Calculated properties

(001) Cu<sub>2</sub>As surface in P4/nmm, tetragonal, thickness t = 5.9 Å by PBE+D3(BJ) -> work function 4.89 eV
GaAlP2 in R3m, neutral P vacancy (next to 3 Al and 1 Ga), 28-atom cell by WC -> total spin magnetic moment of the cell 0.969 μ_B, largest local magnetic moment (spin contribution) 0.142 μ_B
SiGe in Pm by DFT-PBE -> length of lattice vector a 6.878 angstrom, unit-cell edge length b 3.971 angstrom, lattice constant c 9.704 angstrom
Ir<sub>2</sub>Co in C2/c, monoclinic by DFT-r2SCAN (remark: doubtful) -> net magnetization 0.62 μ_B/atom
SnS in Pnma, (010) surface, 6.0 Å film by PBE0@PBE -> calculated E<sub>g</sub> 1.72 eV [measured: bulk SnS (orthorhombic (GeS-type, Pnma)): band gap 1.16 eV (single crystal, 20 K, x-polarised optical absorption)]
BiCaS<sub>2</sub>F in P4/nmm, tetragonal, sheet, 2L by HSE06@PBE (remark: doubtful: the k-points may have missed a band edge, or a crossing of bands) -> CBM depth below vacuum 4.24 eV
(100) NiSi surface in Pmmn, orthorhombic, thickness t = 7.4 Å by vdW-DF-C09 -> D(E) averaged from about 0.2 eV below to about 0.2 eV above E<sub>F</sub> 0.448 states/eV per atom
HfTa2Mo2C5 in C2/m by r2SCAN+D3(BJ) (remark: doubtful: it includes the strain energy of another functional's geometry) -> E<sub>form</sub> -0.53 eV per atom
Pt<sub>3</sub>Co<sub>2</sub>Ir in P-3m1, trigonal, Pd substitutional on Pt (Pd<sub>Pt</sub>) (next to 3 Co, 3 Ir and 6 Pt), with 16.7% palladium by DFT-PBE -> D(E) averaged from about 0.4 eV below to about 0.4 eV above E<sub>F</sub> 1.217 states/eV per atom, spin polarisation near the Fermi level -35.54 %, total spin magnetic moment of the cell 8.556 μ_B, largest local magnetic moment (spin contribution) 1.922 μ_B
ZnSn<sub>3</sub>O<sub>4</sub> in P-1, triclinic, neutral vacancy on the Sn sublattice (V<sub>Sn</sub>) (site 2 of 3), pure-element reservoirs, 32-atom supercell by MACE-MPA-0+D3(BJ) (machine-learned potential) (remark: doubtful: it relaxed to a cell whose proportions differ from the given one's by over 8%) -> E<sub>form</sub> 2.34 eV
MoW2Al in Imm2 by EAM (force field) -> shear sound speed (polycrystalline) 2.710 km/s, Debye temperature Θ<sub>D</sub> from the average sound velocity 356.5 K
rutile-type MnF<sub>2</sub>, neutral H interstitial defect (H<sub>i</sub>), 24-atom supercell by AM05 (remark: doubtful: the cell's symmetry or starting geometry may have kept it from a lower structure) -> total spin magnetic moment of the cell 0.162 μ_B